Crystal	Space group	Case	Functional	Remark	Result	measured
Sc₃InAlN₅	No. 160	under biaxial strain of +3.6% in the (0001) plane	DFT-LDA	-	E(ε) − E(0) 40.64 meV atom⁻¹; average in-plane normal stress (+ tensile, − compressive) 16.34 GPa	-
SrBaRhO₄	No. 107	-	DFT (PBE)	doubtful	DOS within ~0.2 eV of E_F 0.646 states/eV per atom; maximum local spin moment 0.000 Bohr magnetons	-
CuC₂N₂Se₂	No. 2	-	PBE+D3(BJ)	-	DOS within ~0.2 eV of E_F 0.281 states/eV per atom; maximum local spin moment 0.376 Bohr magnetons	-
Y2TaNbO8	C2	-	DFT (PBE)	-	directionally averaged hole effective mass (harmonic mean) 1.840 m0	-
Ag₅HgSbO₆	No. 163	under biaxial strain of -3.6% in the (112̄0) plane	r2SCAN meta-GGA	-	mean atomic volume 14.2 Å3/atom	-
WMo	No. 166	-	DFT (PBE)	-	DOS within ~0.2 eV of E_F 0.757 states/eV per atom; average band velocity magnitude at E_F 6.809 10⁵ m/s	-
PtNiSi	No. 216	under biaxial strain of -1.5% in the (110) plane	DFT (PBEsol)	doubtful	E(ε) − E(0) 5.148 meV atom⁻¹	-
Cd2ZnS3	I-4m2	+2% uniaxial strain along [100]	Stillinger-Weber (force field)	-	mean atomic volume 23.2 Å3/atom	-
GaInAlN3	Imm2	-	MACE-MPA-0 (machine-learned potential)	-	mean atomic volume 10.5 Å3/atom	-
SnGeSiO₆	No. 3	-	DFT (PBEsol)	doubtful: it includes the strain energy of another functional's geometry	enthalpy of formation -1.86 eV atom⁻¹	-
PbGe₃O₈	No. 71	fixed PbSi₃O₈ cell	DFT (PBE)	-	computed E_g^dir 1.686 eV	-
BiFeO₃	No. 99	under biaxial strain of +1.6% in the (001) plane	PBE+U	-	maximum local spin moment 4.097 Bohr magnetons	unstrained BiFeO3 (R3c): ordered moment = 3.75 μB (for Fe)
MoSi2-type Au2Al	I4/mmm	at 4 GPa	EAM (force field)	-	lowest ω_opt(Γ) (< 0 if imaginary) 100.8 cm^-1	-
zinc-blende GaP	-	-	r2SCAN meta-GGA	-	mean atomic volume 20.3 Å3/atom	volume = 20.24 Å³/atom (diffraction)
GaAlO3	Cm	-3% biaxial strain in the (001) plane, other dimensions held	DFT (PBE)	-	CBM effective mass 0.33 m0	-
Mo₇CrN₈	No. 8	-	PET-OMat-S (machine-learned potential)	without LO-TO splitting	highest phonon wavenumber at q = 0 (without LO–TO splitting) 612 cm^-1	-